First-principles data

According to DFT-r2SCAN, N substituting for C (site 2 of 2) in 4H-SiC (P63mc) (under -1% of biaxial strain in the (0001) plane, 1 in 16) (remark: doubtful: it includes the strain energy of another functional's geometry) has a substitution energy E_sub of 0.20 eV.

According to DFT-PBEsol, the (11-20) surface of L11 NiCu (R-3m) (7.4 Å film) has a ⟨dNN⟩ of 2.398 Å, a height difference between the highest and lowest nuclei in the film of 6.149 Å and a shortest interatomic distance of 2.345 Å.

At the DFT-r2SCAN level, ordered Mg0.5Hg0.5Se (P3m1) shows a cell parameter a of 4.301 Å and a length of lattice vector c of 6.972 Å.

According to PET-OMAD-S (machine-learned potential), the (100) MnP-type PdSi surface (11.2 Å film) has a surface energy per unit area of 1.67 J/m².

At the PBE+D3 level, 6H-CdI2 (P3m1) shows a calculated largest energy gap near the Fermi level of 2.205 eV and a calculated energy separation between the highest filled and lowest empty states of 2.205 eV. When CdI2 (phase not stated) is measured, the band gap is 3.1 eV (bulk).

At the DFT-PBEsol level, a neutral S vacancy (V_{S}) (next to 3 Sn) in TiSnS4 (P-3m1) (24-atom cell, from the pure elements) (remark: doubtful: it includes the strain energy of another functional's geometry) shows a ΔEf of 1.62 eV.

According to DFT-PBE, a neutral Cd vacancy (site 3 of 3) in MgCd (P3m1) (24-atom cell) has an avg. 1NN radial relaxation around the defect (+ outward, − inward) of -0.026 Å and a displacement d_max of the most displaced host atom of 0.057 Å.

According to DFT-PBE, a sheet of Sn2PtS3Se3 (remark: doubtful) has an EA of 4.64 eV.

At the DFT-PBEsol level, the (110) Ag2CoSn surface (F-43m) (6.7 Å film) shows a magnetization M of 0.26 Bohr magnetons per atom.

According to RPBE+D3, the (11-20) Na3N surface (P6/mmm) (4.4 Å film) (remark: doubtful: it includes the strain energy of another functional's geometry) has a surface energy per unit area of 0.32 J/m².

According to PET-MAD-S 1.6+D3(BJ) (machine-learned potential), TiBr4 (P2/c) has an average volume per atom of 29.5 Å³/atom. Experiment gives TiBr4 (Pa-3) a volume of 35.67 Å³/atom (diffraction).

At the HSE06@PBE level, the (11-20) ferroelectric LiNbO3 surface (7.7 Å film) shows an ionization energy of 8.34 eV.

At the PBE+D3(BJ) level, Bi substituting for S (site 3 of 3) in Hf2TiS3Se3 (P3m1) (1 in 12) shows a cell parameter a of 3.611 Å, a length of lattice vector c of 17.63 Å, an average distance from the dopant site to its 3 nearest neighbors of 2.880 Å and a ΔV/V (per-atom volumes) of 1.521 %.

According to DFT-r2SCAN, the (110) surface of CoNiCu (I4mm) (5.3 Å film) (remark: doubtful: it includes the strain energy of another functional's geometry) has a surface energy per unit area of 2.21 J/m².

According to DFT-PBEsol, the (010) Se2SiO6 surface (P2_1/c) (6.5 Å film) has an EA of 4.48 eV.

According to DFT-PBEsol, Cu3Au-type PdAu3 has a cell parameter a of 4.027 Å.

At the PBE+D3(BJ) level, a neutral Nb vacancy (V_{Nb}) in NbMoS4 (R3m) (24-atom cell) shows an avg. 1NN radial relaxation around the defect (+ outward, − inward) of 0.022 Å and a displacement d_max of the most displaced host atom of 0.068 Å.

At the PBE+D3(BJ) level, Ga replacing Zn (Ga_{Zn}) (site 1 of 2) in ordered Mg0.5Zn0.5O (C2/m) (1 in 9) shows a calculated largest energy gap near the Fermi level of 2.017 eV and a calculated energy separation between the highest filled and lowest empty states of 0.000 eV. Experimentally, Mg0.5Zn0.5O (alloy, P63mc) has a band gap of 4.5 eV (film).

According to DFT-PBE, PdNiGeSi (Pmn2_1) has a cell parameter a of 3.361 Å, a cell length b of 5.713 Å, a length of lattice vector c of 6.028 Å, a mass per unit volume of 7.629 g/cc, a ⟨dNN⟩ of 2.407 Å and a shortest interatomic distance of 2.359 Å.

At the DFT-PBEsol level, the (111) body-centered cubic Ta surface (4.7 Å film) shows a WF of 3.79 eV. As measured, the (111) surface of Ta (Im-3m) has a work function of 4 eV (bcc, single crystal, (111) face, thermionic emission).

At the DFT (LDA) level, the (11-20) LuAuGe surface (P6_3mc) (4.3 Å film) shows a surface energy per unit area of 1.50 J/m².

At the DFT-PBE level, a (001) film of MnO (about 11 Å thick) (remark: not the ground state) shows an average DOS within approximately ±0.2 eV of the Fermi level of 0.336 states/eV per atom, a spin polarization P close to the Fermi level of 37.47 % and a max. atomic spin moment ms of 4.402 μB.

At the DFT-r2SCAN level, ordered TaW0.5Mo0.5 (Immm) shows an average DOS within approximately ±0.2 eV of the Fermi level of 0.696 states/eV per atom and an average band velocity magnitude at EF of 5.981 10⁵ m/s.

According to DFT (LDA), an atomically thin sheet of 3R-TaS2 (1 layer) has a cleaving energy of 0.25 J/m².

According to DFT-PBE, the (100) FeNiB2 surface (Pmn2_1) (7.7 Å film) (remark: doubtful) has a ⟨dNN⟩ of 1.937 Å, a height difference between the highest and lowest nuclei in the film of 6.181 Å and a shortest interatomic distance of 1.789 Å.

According to DFT-PBE, FePd3Cu3Al (P-4m2) has an average DOS within approximately ±0.4 eV of the Fermi level of 0.591 states/eV per atom, a spin polarization P close to the Fermi level of -56.22 % and a max. atomic spin moment ms of 3.017 μB.

At the DFT-PBEsol level, ZrSnGe2O8 (C222) shows an average volume per atom of 12.3 Å³/atom.

At the DFT-PBEsol level, the (010) surface of Mg5ZnO6 (Cmmm) (19.0 Å film) shows a surface energy per unit area of 0.99 J/m².

According to PBE+D3(BJ), CuPt-ordered Ga0.5Al0.5As (remark: doubtful: it includes the strain energy of another functional's geometry) has a ΔHf of -0.35 eV per atom.

At the DFT-PBE level, S replacing F (S_{F}) in Sc2H3F3 (R32) (1 in 12) shows a substitution energy E_sub of 4.86 eV.

At the DFT-PBE level, zinc blende AlP (F-43m) shows a calculated bandgap of 1.60 eV. Experiment gives it a band gap of 2.5 eV (0 K).

According to DFT-PBEsol, In replacing Ge (In_{Ge}) (4-fold site) in a sheet of Ge2PbC3 (under +1.2% of biaxial strain in its plane, 12.5% In) (remark: doubtful) has a WF of 4.05 eV.